Computed values

r2SCAN+D4 predicts that Al1 C3 Y3 [Pmma] has an elongation of the equilibrium shape of 1.22, a flatness of the equilibrium shape of 1.18, a share of the equilibrium shape on its main form of face of 33 %, a mean surface energy of the equilibrium shape of 1.36 J/m², a formation energy of a 5 nm particle of -0.321 eV per atom and a sphericity of the equilibrium shape of 0.90.
r²SCAN gives As4 Hf1 Ta4 [I4/m] a formation energy of -0.57 eV per atom.
HSE gives CaZn4S5 [P3m1] a theoretical least direct gap of 2.86 eV.
a hydrogen-like model (on r2SCAN's band mass) gives the Alᵢ defect in alpha-zinc diphosphide (remark: a hydrogen-like estimate) a defect's donor level by DD-RSH-CAM, below the conduction-band bottom of 0.16 eV.
the study of doping limits (r2SCAN, against HSE06's band edges) predicts that SrMgO2 [Pnma] has a n-type doping limit below the conduction-band bottom of -0.14 eV and a p-type doping limit above the valence-band top of 0.27 eV.
r2SCAN, from the Fermi surface gives Al5 Cu2 Y1 [Immm] a mean plasma frequency of 4.78 eV.
r²SCAN gives Pd1 Th1 [Pnma] a volume of 24.4 Å³ per atom. In the lab, it shows a volume of 24.25 Å³/atom (diffraction).
r²SCAN gives Ga3 Ru1 Y1 [Pm3̄m] a volume of 17.4 Å³ per atom.
r²SCAN gives Co3 Mg2 O8 [R3̄m] a formation energy of -1.69 eV per atom.
r²SCAN predicts that Ca2 Cd1 P2 [Cmc2₁] has an electronic permittivity by r2SCAN of 8.31.
r2SCANh predicts that Al3 Bi1 Ga12 P16 [I4̄3m] has a theoretical band gap with spin-orbit coupling of 0.99 eV, a density of 4.02 g/cm³ and an energy above competing phases of 70 meV/atom.
r2SCAN+rVV10 predicts that Cu11 La3 [Immm] has a formation energy of -0.12 eV per atom.
r²SCAN gives the (101) surface of RhO2 [P42/mnm] a work function of 5.78 eV.
G0W0@r2SCAN gives Mg3 Se4 Zn1 [P4̄3m] (start: r²SCAN) a least direct gap by G0W0 from r2SCAN of 4.00 eV and an excess of the least direct gap over the band gap by G0W0 from r2SCAN of 0.00 eV.
HSE predicts that Hf11 N8 O12 Ti1 [Pmm2] has a theoretical least direct gap of 2.47 eV and a theoretical band gap with spin-orbit coupling of 2.45 eV.
r²SCAN predicts that Bi2MoO6 [Cmce] has a density of 8.41 g/cm³, an energy above competing phases of 59 meV/atom and a cohesive energy of 4.71 eV/atom. In experiments on Bi2MoO6 (koechlinite, Pca21), the density is 8.29 g/cm³ (calculated from X-ray cell).
r²SCAN gives B2 Fe5 [C2/c] a formation energy of -0.15 eV per atom.
HSE gives N2S3O [Cc] a theoretical least direct gap of 3.14 eV.
r²SCAN gives a (0001)-oriented surface of Al4 La3 Si6 [P3̄m1] (remark: on the second side of (0001), next to Al and Si) a barrier to splitting gaseous H2 in r2SCAN of 0.691 eV, a transition-state energy for splitting H2 in r2SCAN of 0.69 eV and an energy of H2's fragments side by side in r2SCAN of -0.07 eV.
HSE predicts that AgInSeS [I212121] has a theoretical band gap of 1.23 eV.
the study of a defect (r2SCAN+rVV10, against HSE06's band edges, with one trapped carrier's self-interaction removed) gives the Sb_Te defect in O1 Se3 Te1 [P1] a defect's formation energy in mid-gap, under the growth that favours it of 0.06 eV.
r²SCAN gives Cd1 Pd6 Zn3 [P2₁/m] a shear modulus of 51 GPa and a Young's modulus of 137 GPa.
r2SCAN+U predicts that o-lithium manganese(III) oxide has a largest atomic moment of 3.27 μB, a magnetisation of 0.00 T and a lead of parallel spins over the best other order of -93 meV per magnetic atom. In the lab, it shows an ordered moment of 3.69 μB (for Mn, 11 K, neutron powder diffraction).
r²SCAN predicts that Ba1 In2 Rh1 [Cmcm] has a bulk modulus of 47 GPa.
r²SCAN predicts that a (1 1 1)-oriented surface of Ga2 Li1 Zr1 [P4/mmm] has a work function of 3.75 eV.
r²SCAN predicts that Ag1 Ca1 Sr2 [Pnma] has a volume of 40.2 Å³ per atom.
HSE gives Ca₂Sb₂O₇ (calcium pyroantimonate) [Imma] a formation energy of -2.18 eV per atom.
r²SCAN predicts that Fe7 Ga1 [I4/mmm] has a net magnetic moment of 2.22 μB per atom.
r²SCAN predicts that D023-ZrGa₃ has a mean energy of a set of vacancies of 0.74 eV.
GGA-PBEsol gives Heusler Mn2VAl [Fm-3m] a volume of 11.8 Å³ per atom.
r²SCAN gives a (2 1 1)-oriented surface of Te1 V3 [Pm3̄n] a work function of 3.84 eV.
r²SCAN gives Co2 Sn1 Ti1 [P4/mmm] a shear modulus of 71 GPa and a Young's modulus of 184 GPa.